Q: What does r2SCAN give for Rb2AgBiCl6 (Fm-3m, no. 225)?
A: The volume is 30.9 Å³ per atom.

Task: estimate the PBEsol result for hcp Ir (P6_3/mmc, no. 194) (under biaxial strain of +3.6% in the (11-20) plane).
Answer: volume 14.9 Å³ per atom
In experiments on unstrained Ir (Fm-3m), the volume is 14.15 Å³/atom (diffraction).

Task: estimate the MS-PBEl result for GeC (P4_2/mnm, no. 136).
Answer: volume 12.6 Å³ per atom

Task: estimate the r2SCAN result for Sn2PbSiO8 (Imm2, no. 44).
Answer: volume 11.4 Å³ per atom

Task: estimate the HSE06 result for Ni3Ge (P6_3/mmc, no. 194).
Answer: volume 11.0 Å³ per atom

Q: What does revPBE0 give for CoNbO3 (R-3, no. 148)?
A: The volume is 11.3 Å³ per atom.

Q: What does rigid-ion Morse (force field) give for rutile SnO2 (P42/mnm) (-2% biaxial strain in the (110) plane)?
A: The volume is 11.6 Å³ per atom.
Measurements on unstrained SnO2 (P42/mnm) find a volume of 11.91 Å³/atom (diffraction).

Task: estimate the MACE-MPA-0 (machine-learned potential) result for Zr5NbC2N4 (Amm2, no. 38).
Answer: volume 13.3 Å³ per atom

Q: What does PBEsol give for SiO2 (P6_322, no. 182) (+2.4% [0001] uniaxial strain)?
A: The volume is 16.0 Å³ per atom.
In experiments on unstrained SiO2 (P3121), the volume is 12.58 Å³/atom (diffraction).

Q: What does r2SCAN give for NiPdAu2Sn8 (I4/mmm, no. 139)?
A: The volume is 23.3 Å³ per atom.

Q: What does PET-OMat-S (machine-learned potential) give for Cd4MgSeTe4 (R3m, no. 160)?
A: The volume is 34.6 Å³ per atom.

Task: estimate the PET-MAD-S 1.6 (machine-learned potential) result for orthorhombic Ag3Sn.
Answer: volume 18.9 Å³ per atom
Experiment gives it a volume of 18.49 Å³/atom (diffraction).

Q: What does LDA give for LaPdNiZn (R3m)?
A: The volume is 18.1 Å³ per atom.

Q: What does r2SCAN give for NaCd2InSe3S (Cm, no. 8)?
A: The volume is 28.7 Å³ per atom.

Task: estimate the HSE06 result for Zr2CoNi (P2_1/m, no. 11) (under biaxial strain of -0.5% in the (001) plane).
Answer: volume 16.0 Å³ per atom

Task: estimate the r2SCAN result for CaMn2Ge2 (Fmmm).
Answer: volume 19.3 Å³ per atom
As measured, CaMn2Ge2 (I4/mmm) has a volume of 18.92 Å³/atom (diffraction).

Task: estimate the r2SCAN+rVV10 result for CoPt2 (Immm, no. 71).
Answer: volume 13.9 Å³ per atom

Task: estimate the PBEsol result for VMoPd (P4/nmm, no. 129).
Answer: volume 14.3 Å³ per atom

Q: What does mBEEF give for LaLuCu2O4 (P-3m1, no. 164)?
A: The volume is 16.4 Å³ per atom.

Task: estimate the LDA result for LaY3Fe4C4 (I4mm, no. 107).
Answer: volume 14.6 Å³ per atom

Task: estimate the HSE06 result for TiGe (P6_3/mmc, no. 194).
Answer: volume 17.7 Å³ per atom

Q: What does HSE06 give for Li2HgSiTe4 (I-42m, no. 121)?
A: The volume is 30.4 Å³ per atom.

Q: What does PBEsol give for Ge6S2Se3Te (C2/m, no. 12)?
A: The volume is 21.7 Å³ per atom.

Task: estimate the r2SCAN result for InAl2B2N5 (Imm2, no. 44) (-1.5% [001] uniaxial strain).
Answer: volume 9.2 Å³ per atom

Task: estimate the r2SCAN result for C3Si (Pmma, no. 51).
Answer: volume 8.0 Å³ per atom

Task: estimate the r2SCAN result for HfZr3Pd2 (P4mm).
Answer: volume 19.8 Å³ per atom

Task: estimate the PBEsol result for RuGa2 (Fddd, no. 70) (external pressure of 1.5 GPa).
Answer: volume 13.8 Å³ per atom

Q: What does PBEsol give for NiCu3 (I4/mmm, no. 139)?
A: The volume is 11.0 Å³ per atom.

Task: estimate the PET-OMat-S (machine-learned potential) result for TiAu2Cd (Fm-3m, no. 225).
Answer: volume 18.1 Å³ per atom

Q: What does r2SCAN+D3(BJ) give for InGeAsS (P3m1)?
A: The volume is 25.2 Å³ per atom.

Q: What does HSE06 give for Ga2Al5As4Sb3 (R3m)?
A: The volume is 25.5 Å³ per atom.

Task: estimate the SCAN+rVV10 result for NiCuSb2 (P-3m1, no. 164) (under biaxial strain of -1% in the (11-20) plane).
Answer: volume 17.6 Å³ per atom
Measurements on unstrained NiCuSb2 (P-3m1) find a volume of 18.26 Å³/atom (diffraction).